DFT-PBEsol run on Al₂InSc₂N₅ [Immm], external pressure of 4.5 GPa finished: lattice parameter a = 3.069 Å, b-axis length = 4.390 Å, c = 15.24 Å, density = 5.316 g/cm³, mean nearest-neighbor separation = 2.106 Å, minimum first-shell coordination distance d_min of N = 2.062 Å
PBE+D3(BJ) run on 1T-SnSSe finished: computed band gap Eg = 0.75 eV [observed: SnSSe (alloy, P-3m1): band gap 1.59 eV (nanostructure, diffuse reflectance)]
DFT-PBEsol run on Ti₂CN [R-3m] finished: DOS near EF (about ±0.2 eV) = 0.323 states/eV per atom, mean carrier speed at the Fermi energy = 6.131 10⁵ m/s
DFT-r2SCAN run on InAu₂Tm [Fm-3m], in the unit cell of TmCu₂In finished: magnetic moment = 0.41 μB/atom
LDA (VWN) run on Pt₂Co₂SiGe [P3m1] finished: magnetic moment = 0.14 μB/atom
DFT-PBEsol run on SnSi5Ge6 [C2] finished: bulk elastic modulus = 75 GPa
DFT-r2SCAN run on hematite (iron sesquioxide) (remark: doubtful: the run may have ended in a false, metastable or unconverged electronic or spin state) finished: computed lowest direct band-gap energy E_dir = 1.306 eV [observed: smallest direct gap 2.58 eV (corundum, photoelectrochemical spectral response)]
DFT-r2SCAN run on LiBr [Fm-3m], on the lattice of LiCl finished: hole conductivity effective mass (directional harmonic mean) = 0.844 m0
DFT-PBEsol run on CoNiB [Ima2], -1.6% biaxial strain in the (001) plane finished: DOS near EF (about ±0.2 eV) = 0.980 states/eV per atom, near-EF spin polarization = -19.44 %, maximum local spin moment = 0.205 Bohr magnetons, energy relative to the unstrained structure = 5.997 meV atom⁻¹, average in-plane stress (tensile positive) = -7.235 GPa
DFT-r2SCAN run on VAuO₂ [R-3m] finished: DOS near EF (about ±0.2 eV) = 0.436 states/eV per atom, mean carrier speed at the Fermi energy = 3.253 10⁵ m/s, near-EF spin polarization = 85.48 %, maximum local spin moment = 0.872 Bohr magnetons
DFT-r2SCAN run on potassium metasilicate [Cmc2₁] (remark: doubtful) finished: electron effective mass m* = 0.48 m0
DFT-PBEsol run on HfZrTi2N4 [Cm] finished: computed band gap Eg = 0.00 eV
rVV10 run on alpha-stannous oxide [P4/nmm], ε_biax = +1% in the (001) plane finished: energy relative to the unstrained structure = 1.733 meV atom⁻¹, average in-plane stress (tensile positive) = 1.483 GPa
DFT-PBEsol run on tin(II) selenide, sheet finished: lattice parameter a = 4.238 Å, b-axis length = 4.242 Å, mean nearest-neighbor separation = 2.687 Å, thickness between the outermost atoms = 2.704 Å
DFT-r2SCAN run on Rb₃NaH₄ [Fmm2] finished: density = 2.423 g/cm³, mean nearest-neighbor separation = 2.588 Å, lattice parameter a = 8.258 Å, b-axis length = 11.30 Å, c = 16.65 Å
WC run on bismuth-IV finished: DOS near EF (about ±0.2 eV) = 0.526 states/eV per atom
DFT-r2SCAN run on Cd3MnTe4 [Pmm2] finished: maximum first-shell Te–neighbour separation r_max = 2.844 Å
PBEsol+D3(BJ) run on Ge₃Si₃N₈ [Pm] finished: hole conductivity effective mass (directional harmonic mean) = 1.166 m0
DFT (LDA) run on Al₃Cu₃Co [R3m], +2.4% biaxial strain in (0001), no Poisson relaxation finished: magnetic moment = 0.07 μB/atom
DFT-PBEsol run on SnSc₂BaO₆ [P4/mmm] finished: DOS near EF (about ±0.2 eV) = 0.703 states/eV per atom
DFT-PBE run on 2H-AlAuO₂ [P6₃/mmc], ε_biax = -0.5% in the (0001) plane finished: computed lowest direct band-gap energy E_dir = 1.940 eV
DFT-PBEsol run on CdPbTe₂ [R-3m], +1.5% biaxial strain in (0001), no Poisson relaxation finished: energy relative to the unstrained structure = 4.054 meV atom⁻¹, average in-plane stress (tensile positive) = 1.544 GPa
DFT-PBEsol run on hafnium digermanide [Cmcm], ε_biax = +0.5% in the (001) plane finished: mean atomic volume = 17.6 A^3/atom [observed: unstrained HfGe2 (Cmcm): volume 18.03 Å³/atom (diffraction)]
GW (G0W0 from PBEsol) run on YAlO3 [R-3c], started as R3c finished: computed lowest direct band-gap energy E_dir = 7.300 eV
DFT-PBEsol run on Ti₃WO₈ [P2/m] finished: mean atomic volume = 10.6 A^3/atom
DFT-PBEsol run on Nb₂V₃HfN₆ [P3m1] finished: density = 8.632 g/cm³, mean nearest-neighbor separation = 2.116 Å, lattice parameter a = 3.006 Å, c = 14.77 Å, average of the 6 shortest interatomic distances from the V site = 2.072 Å
RPBE run on MoWO₆ [P4cc] (remark: doubtful) finished: hole conductivity effective mass (directional harmonic mean) = 3.239 m0
DFT-PBEsol run on GeSi₂O₆ [C2], ε_biax = +0.8% in the (001) plane (remark: doubtful) finished: hole conductivity effective mass (directional harmonic mean) = 3.270 m0
PBE0 run on ZnHgSe₂ [P6₃mc] finished: computed band gap Eg = 1.10 eV
DFT-PBE run on Fe₇Hf₆Li₁₆ [Fm-3m] finished: maximum local spin moment = 2.810 Bohr magnetons
rev-vdW-DF2 run on L12 Rh₃Hf, ε_biax = -2.4% in the (001) plane finished: mean atomic volume = 14.8 A^3/atom [observed: unstrained Rh3Hf (Pm-3m): volume 14.96 Å³/atom (diffraction)]
SCAN run on BST50 [Pmm2], under uniaxial strain of +0.8% in the [001] direction (remark: doubtful) finished: hole conductivity effective mass (directional harmonic mean) = 1.216 m0